ordered Zr₀.₅Ti₀.₅Te₂ (P2/m), at p = 1.5 GPa by r2SCAN+D3(BJ) (remark: without LO-TO splitting) -> highest phonon wavenumber at q = 0 (without LO–TO splitting) 259 cm^-1
YLu₃Sb₂Te₂ (Cm) by SevenNet-0 (machine-learned potential) (remark: without LO-TO splitting) -> highest phonon wavenumber at q = 0 (without LO–TO splitting) 154 cm^-1
Pd₃HfSe₅ (R3) by PBEsol (remark: without LO-TO splitting) -> highest phonon wavenumber at q = 0 (without LO–TO splitting) 224 cm^-1
BaMgAu (P6̄m2) by BLYP (remark: without LO-TO splitting) -> highest phonon wavenumber at q = 0 (without LO–TO splitting) 209 cm^-1
hcp Ag, +2% (112̄0) biaxial strain by EAM (force field) (remark: without LO-TO splitting) -> highest phonon wavenumber at q = 0 (without LO–TO splitting) 153 cm^-1
WMo₂Si₆ (C222) by r2SCAN (remark: without LO-TO splitting) -> highest phonon wavenumber at q = 0 (without LO–TO splitting) 421 cm^-1
NiSe₂ (P3̄m1) by rVV10 (remark: without LO-TO splitting) -> highest phonon wavenumber at q = 0 (without LO–TO splitting) 246 cm^-1
ordered Cd₀.₇₅Hg₀.₂₅Te (R3m), at p = 2 GPa by r2SCAN (remark: without LO-TO splitting) -> highest phonon wavenumber at q = 0 (without LO–TO splitting) 164 cm^-1
Ca₂Rh₃Cd (R3̄m) by PBEsol (remark: without LO-TO splitting) -> highest phonon wavenumber at q = 0 (without LO–TO splitting) 258 cm^-1
ordered Mg₀.₅Cd₀.₅PtIn (P4̄m2) by HSE06 (remark: without LO-TO splitting) -> highest phonon wavenumber at q = 0 (without LO–TO splitting) 240 cm^-1
alpha-TiPd by HISS (remark: without LO-TO splitting) -> highest phonon wavenumber at q = 0 (without LO–TO splitting) 256 cm^-1
L12 Ni₃Co (Pm3̄m) by PET-OMat-S (machine-learned potential) (remark: without LO-TO splitting) -> highest phonon wavenumber at q = 0 (without LO–TO splitting) 275 cm^-1
CdGaSn₂ (P4/mmm) by PET-MAD-S 1.6 (machine-learned potential) (remark: without LO-TO splitting) -> highest phonon wavenumber at q = 0 (without LO–TO splitting) 120 cm^-1
KMg₂Cd₂P₃ (R3̄m) by PET-OMat-S (machine-learned potential) (remark: without LO-TO splitting) -> highest phonon wavenumber at q = 0 (without LO–TO splitting) 369 cm^-1
NaSr₂AcTe₂Se₂ (P2/m), uniaxial strain ∥ [010]: +3%, transverse dimensions constant by r2SCAN (remark: without LO-TO splitting) -> highest phonon wavenumber at q = 0 (without LO–TO splitting) 164 cm^-1
KAuSe₂ (P4/mbm), -1% (100) biaxial strain by r2SCAN (remark: without LO-TO splitting) -> highest phonon wavenumber at q = 0 (without LO–TO splitting) 228 cm^-1 [expt.: unstrained KAuSe2 (P4/mbm): highest zone-centre phonon = 231 cm⁻¹ (far-infrared absorption)]
Hf₂Si (I4/mcm) by SevenNet-l3i5 (machine-learned potential) (remark: without LO-TO splitting) -> highest phonon wavenumber at q = 0 (without LO–TO splitting) 334 cm^-1
TiMo2Sb (P42/mmc) by PBEsol (remark: without LO-TO splitting) -> highest phonon wavenumber at q = 0 (without LO–TO splitting) 339 cm^-1
Pb7Sn3 (C2/m), +1% biaxial strain in the (001) plane by PBEsol (remark: without LO-TO splitting) -> highest phonon wavenumber at q = 0 (without LO–TO splitting) 83 cm^-1
ordered Hg₀.₅Zn₀.₅O (C222) by PBEsol (remark: without LO-TO splitting) -> highest phonon wavenumber at q = 0 (without LO–TO splitting) 508 cm^-1
gamma-GeTe, +2% (001) biaxial strain by rVV10 (remark: without LO-TO splitting) -> highest phonon wavenumber at q = 0 (without LO–TO splitting) 146 cm^-1 [expt.: unstrained GeTe (rhombohedral, R3m): highest zone-centre phonon = 122 cm⁻¹ (A1 mode, Raman)]
ordered Sc₂Se₂.₅S₀.₅ (Pm) by PBEsol (remark: without LO-TO splitting) -> highest phonon wavenumber at q = 0 (without LO–TO splitting) 333 cm^-1
LiVSe₃ (Cm) by PET-MAD-S 1.6 (machine-learned potential) (remark: without LO-TO splitting) -> highest phonon wavenumber at q = 0 (without LO–TO splitting) 424 cm^-1
LaLuCu₂O₂Se₂ (P4mm) by PBEsol (remark: without LO-TO splitting) -> highest phonon wavenumber at q = 0 (without LO–TO splitting) 489 cm^-1